Calculated properties

silicon (space group P-1) by GGA-PBEsol -> lattice parameter a 3.849 Å, lattice parameter b 6.330 Å, c 7.170 Å
Si3Ge9N16 (space group P1), Al substituting for Ge (site 2 of 9), 1 in 9 by GGA-PBE -> lattice parameter a 5.896 Å, lattice parameter b 8.186 Å, c 8.184 Å, average distance from the dopant site to its 4 nearest neighbors 1.860 Å, change in cell volume per atom 0.243 %
SnGeBi4Se8, freestanding sheet by GGA-PBEsol -> lattice parameter a 4.077 Å, lattice parameter b 7.065 Å, ⟨dNN⟩ 2.815 Å, z_max − z_min of the atomic positions 10.59 Å, average distance from Bi to its 6 nearest neighbors 2.948 Å
CuAu-ordered InGaSb2, Si substituting for Ga, 1 in 8 by GGA-PBEsol -> lattice parameter a 4.470 Å, c 6.345 Å, average distance from the dopant site to its 4 nearest neighbors 2.650 Å, change in cell volume per atom 0.491 %
Y2CH2 (space group P-3m1), Si substituting for C, 1 in 6 by r²SCAN -> lattice parameter a 3.731 Å, c 6.035 Å, average distance from the dopant site to its 6 nearest neighbors 2.733 Å, change in cell volume per atom 4.234 %
TaMoSe2S2 (space group Cm) by PBE+D3(BJ) -> lattice parameter a 12.19 Å, lattice parameter b 3.297 Å, c 5.723 Å, ρ_calc 7.293 g/cm3, ⟨dNN⟩ 2.464 Å, lattice angle β of the conventional cell 99.00 deg
RhCuAl4 (space group I422) by GGA-PBEsol -> lattice parameter a 5.976 Å, c 4.992 Å, ρ_calc 5.112 g/cm3, ⟨dNN⟩ 2.538 Å, shortest interatomic distance 2.496 Å
WPtS3Te (space group P3m1), Fe substituting for W, 1 in 4 by rev-vdW-DF2 -> lattice parameter a 3.389 Å, c 12.16 Å, average distance from the dopant site to its 6 nearest neighbors 2.514 Å, change in cell volume per atom -1.266 %
sphalerite zinc telluride by GGA-PBEsol -> lattice parameter a 6.054 Å, ρ_calc 5.777 g/cm3, ⟨dNN⟩ 2.621 Å, average distance from Zn to its 4 nearest neighbors 2.621 Å; vs lab value: a = 6.104 Å (zincblende, 298 K), density = 5.7 g/cm³ (300 K)
PNbS4 (space group I-4), Mo substituting for Nb, 1 in 8 by GGA-PBEsol -> lattice parameter a 5.627 Å, c 9.232 Å, average distance from the dopant site to its 4 nearest neighbors 2.264 Å, change in cell volume per atom -0.340 %
potassium tantalate (space group P4/mmm), under -1% of biaxial strain in the (001) plane by GGA-PBE -> lattice parameter a 3.988 Å, c 4.040 Å
MnP-type PdSi (space group Pnma) by GGA-PBE -> lattice parameter a 5.621 Å, lattice parameter b 3.465 Å, c 6.200 Å, ρ_calc 7.397 g/cm3, ⟨dNN⟩ 2.459 Å, shortest interatomic distance 2.459 Å; vs lab value: a = 5.617, b = 3.391, c = 6.153 Å (diffraction, on the paper's own axes), density = 7.69 g/cm³
gamma-titanium aluminide (space group P4/mmm), W substituting for Ti, 1 in 16 by GGA-PBEsol -> lattice parameter a 2.786 Å, c 4.040 Å, average distance from the dopant site to its 12 nearest neighbors 2.790 Å, change in cell volume per atom -0.512 %
MoSeTe (space group P-6m2), P substituting for Te, 1 in 8 by PBE+D3(BJ) -> lattice parameter a 3.366 Å, c 13.07 Å, average distance from the dopant site to its 3 nearest neighbors 2.381 Å, change in cell volume per atom -2.072 %
tantalum pentoxide (space group Pbam) by GGA-PBE -> lattice parameter a 5.769 Å, lattice parameter b 12.05 Å, c 3.613 Å
TiSn3S4Se4 (space group Cm), P substituting for S (site 2 of 3), 1 in 8 by r²SCAN -> lattice parameter a 13.06 Å, lattice parameter b 7.569 Å, c 7.688 Å, average distance from the dopant site to its 3 nearest neighbors 2.350 Å, change in cell volume per atom 4.780 %
HgZn2SeTe2 (space group Cm), Ag substituting for Hg, under +4.5% of biaxial strain in the (10-10) plane (on the ordered crystal's own axes), 1 in 4 by GGA-PBEsol -> lattice parameter a 7.073 Å, lattice parameter b 4.501 Å, c 10.98 Å, average distance from the dopant site to its 4 nearest neighbors 2.667 Å, change in cell volume per atom -1.566 %
Al2SeS (space group Pmn21) by GGA-PBE -> lattice parameter a 3.750 Å, lattice parameter b 5.807 Å, c 9.372 Å, ρ_calc 2.685 g/cm3, ⟨dNN⟩ 2.357 Å, shortest interatomic distance 2.328 Å
L10 NiZn (space group P4/mmm) by GGA-PBE -> lattice parameter a 2.710 Å, c 3.279 Å, ρ_calc 8.553 g/cm3, ⟨dNN⟩ 2.522 Å, shortest interatomic distance 2.522 Å; vs lab value: a = 2.751, c = 3.211 Å (tetragonal)
SnSSe (space group Cm) by PBE+D3(BJ) -> lattice parameter a 13.00 Å, lattice parameter b 7.506 Å, c 5.921 Å, lattice angle β of the conventional cell 90.29 deg
In2AlP2Sb (space group P3m1), Te substituting for P (next to 1 Al and 3 In), 1 in 8 by GGA-PBEsol -> lattice parameter a 4.247 Å, c 10.47 Å, average distance from the dopant site to its 4 nearest neighbors 2.824 Å, change in cell volume per atom 3.270 %
GeSi2N4 (space group Pm), C substituting for N (site 2 of 8), 1 in 16 by GGA-PBEsol -> lattice parameter a 7.829 Å, lattice parameter b 2.972 Å, c 7.869 Å, average distance from the dopant site to its 3 nearest neighbors 1.846 Å, change in cell volume per atom 1.328 %
AuAsO4 (space group C2/c) by GGA-PBE -> lattice parameter a 8.077 Å, lattice parameter b 6.381 Å, c 7.822 Å, ρ_calc 5.583 g/cm3, ⟨dNN⟩ 1.783 Å, lattice angle β of the conventional cell 97.59 deg
NbMoS3Se (space group P3m1), P substituting for S (site 3 of 3), 1 in 12 by PBE+D3(BJ) -> lattice parameter a 3.251 Å, c 12.16 Å, average distance from the dopant site to its 3 nearest neighbors 2.428 Å, change in cell volume per atom -0.004 %
Al2PAs (space group P3m1) by GGA-PBE -> lattice parameter a 3.963 Å, c 6.511 Å, ρ_calc 2.998 g/cm3, ⟨dNN⟩ 2.412 Å, average distance from Al to its 4 nearest neighbors 2.432 Å
Sr2CrHfO6 (space group Fm-3m) by r²SCAN -> lattice parameter a 7.917 Å
CoPtNi2Si4 (space group P21/m) by GGA-PBE -> lattice parameter a 5.242 Å, lattice parameter b 3.381 Å, c 11.66 Å, ρ_calc 7.776 g/cm3, ⟨dNN⟩ 2.315 Å, lattice angle β of the conventional cell 90.20 deg
PbFCl-type GdOBr (space group P4/nmm), Se substituting for Br, 1 in 8 by GGA-PBE -> lattice parameter a 3.912 Å, c 8.962 Å, average distance from the dopant site to its 18 nearest neighbors 3.779 Å, change in cell volume per atom -1.282 %
MoSn2 (space group P6222) by GGA-PBEsol -> lattice parameter a 5.174 Å, c 7.400 Å, ρ_calc 9.681 g/cm3, ⟨dNN⟩ 2.878 Å, shortest interatomic distance 2.878 Å
MoSSe (space group P3m1), Br substituting for Se (site 3 of 4), 8.33% Br by PBE+D3(BJ) -> lattice parameter a 3.209 Å, c 24.86 Å, average distance from the dopant site to its 3 nearest neighbors 2.628 Å, change in cell volume per atom 0.051 %
In2PAs (space group P3m1), Si substituting for As (site 3 of 3), 16.7% Si by r²SCAN -> lattice parameter a 4.230 Å, c 20.93 Å, average distance from the dopant site to its 4 nearest neighbors 2.627 Å, change in cell volume per atom -0.205 %
Ni2In3 (space group P-3m1), Sn substituting for In (6-fold site), 1 in 18 by GGA-PBE -> lattice parameter a 4.427 Å, c 5.382 Å, average distance from the dopant site to its 6 nearest neighbors 2.627 Å, change in cell volume per atom -0.018 %